At the hybrid DFT (HSE06) level, ZnB2O4 (C2/c) shows a cell volume per atom of 8.3 Å³ per atom.

According to DFT (r2SCAN), MgVRu2 (P4/mmm) has a cell volume per atom of 14.1 Å³ per atom.

According to hybrid DFT (HSE06), CuGa3As2Se2 (P-4m2) has a cell volume per atom of 22.6 Å³ per atom.

At the r2SCAN+SOC level, LiBa2AgBr6 (R3) shows a cell volume per atom of 32.1 Å³ per atom.

At the SevenNet-0 (machine-learned potential) level, PdCd (Pnma) shows a cell volume per atom of 17.6 Å³ per atom. When PdCd (P4/mmm) is measured, the volume is 16.64 Å³/atom (diffraction).

At the MACE-MPA-0 (machine-learned potential) level, Hf4RhIn (P4/mmm) shows a cell volume per atom of 20.5 Å³ per atom.

According to DFT (r2SCAN), LiS (P-1) has a cell volume per atom of 17.8 Å³ per atom.

At the hybrid DFT (HSE06) level, wurtzite MgTe (P63mc) (-1% uniaxial strain along [11-20]) shows a cell volume per atom of 33.6 Å³ per atom. As measured, unstrained MgTe (P63mc) has a volume of 32.42 Å³/atom (diffraction).